Computed values

orthorhombic Al2SSe2 (Imm2)
functional: DFT (LDA)
calculated band gap: 1.95 eV

orthorhombic RbBeCl3 (Cmc2_1)
functional: DD-RSH-CAM
calculated band gap: 9.08 eV

Rb2CdF4 (I4/mmm)
functional: DFT-HSE06
calculated band gap: 5.86 eV

rhombohedral InAl4As2P3 (R3m)
functional: DD-r2SCANH
calculated band gap: 2.21 eV

Cd2AsCl (I-42d)
functional: HISS
calculated band gap: 1.73 eV

tetragonal LaRh2Zn4 (I4/mmm), at the lattice parameters of LaRh2Cu4
functional: DFT-HSE06
calculated band gap: 0.00 eV

tetragonal Ca2OTe (I-42d)
functional: TM
calculated band gap: 2.47 eV

tetragonal Ni2AuIn (P4/mmm)
functional: DFT-r2SCAN
calculated band gap: 0.00 eV

orthorhombic AtCl3 (Cmc2_1)
functional: rVV10
calculated band gap: 1.08 eV

CsMgAgTe2 (I-4m2)
functional: LC-ωPBE
calculated band gap: 7.05 eV

MgSeO4 (I-4)
functional: r2SCAN+D4
calculated band gap: 5.02 eV

WSi (P4/nmm), +2% uniaxial strain along [100], other dimensions held
functional: DFT-HSE06
calculated band gap: 0.00 eV

Ga2Te3 (I41md), on the lattice of In2Te3
functional: DFT-PBEsol
calculated band gap: 0.95 eV
measured: unstrained Ga2Te3 (sphalerite type, F-43m): band gap = 1.1 eV

Sc3Sb2 (R-3m)
functional: DFT-PBEsol
calculated band gap: 0.00 eV

trigonal BaSr2ZrAl2O9 (P-3m1), biaxial ε∥ = -0.5%, (0001) plane
functional: DFT-HSE06
calculated band gap: 0.00 eV

triclinic MgCu4Te2Se3 (P1)
functional: DFT-HSE06
calculated band gap: 0.00 eV

tetragonal BePbGe2P4 (I-4), at the lattice parameters of BeCdGe2P4
functional: HISS
calculated band gap: 0.00 eV

trigonal Ag2GaInO4 (P-3m1)
functional: DFT-r2SCAN
calculated band gap: 0.82 eV

Sc2RuPt (P4/mmm), +2% biaxial strain in the (100) plane
functional: DFT-HSE06
calculated band gap: 0.00 eV

tetragonal AuAlS2 (I-42d)
functional: DSH
calculated band gap: 2.31 eV

rhombohedral As3Se2 (R-3m)
functional: DFT-HSE06
remark: doubtful: it relaxed to a cell whose proportions differ from the given one's by over 8%
calculated band gap: 0.00 eV
measured: As3Se2 (amorphous): optical gap = 1.85 eV (film, unimplanted, optical absorption)

orthorhombic OsB2 (Pmmn), P = 3 GPa
functional: DFT-HSE06
calculated band gap: 0.00 eV
measured: OsB2 (Pmmn) at ambient pressure: band gap = 0 eV (a metal, no gap)

InGaBP3 (P63mc), -2% biaxial strain in the (0001) plane
functional: sX-LDA
calculated band gap: 0.20 eV

trigonal YScZn2Ga2 (P-3m1)
functional: DFT-HSE06
calculated band gap: 0.00 eV

HBr phase III, P = 1.5 GPa
functional: GW (G₀W₀@PBE)
calculated band gap: 7.05 eV

AgZnVSO3 (P1)
functional: DFT (LDA)
calculated band gap: 1.25 eV

orthorhombic TaMoIrPt (Pmmm)
functional: DFT-HSE06
calculated band gap: 0.00 eV

orthorhombic W2TiMoSe8 (Pmm2), sheared by +0.75% between the [010] and [100] axes
functional: DFT-HSE06
calculated band gap: 0.00 eV

monoclinic MgCdHgZnSe4 (Pm)
functional: evGW0@r2SCAN
calculated band gap: 1.75 eV

tetragonal RuSn2 (I4/mcm), +2% biaxial strain parallel to (110), zero out-of-plane strain
functional: DFT-r2SCAN
calculated band gap: 0.00 eV

rhombohedral HgIn4Sb4S (R3m), +2% [1-100] uniaxial strain, lateral dimensions fixed
functional: DFT-HSE06
calculated band gap: 0.15 eV

trigonal Te (P3_121), +1% [0001] uniaxial strain, lateral dimensions fixed
functional: GW (G₀W₀@r2SCAN)
calculated band gap: 0.98 eV
measured: unstrained Te (P3121): band gap = 0.33 eV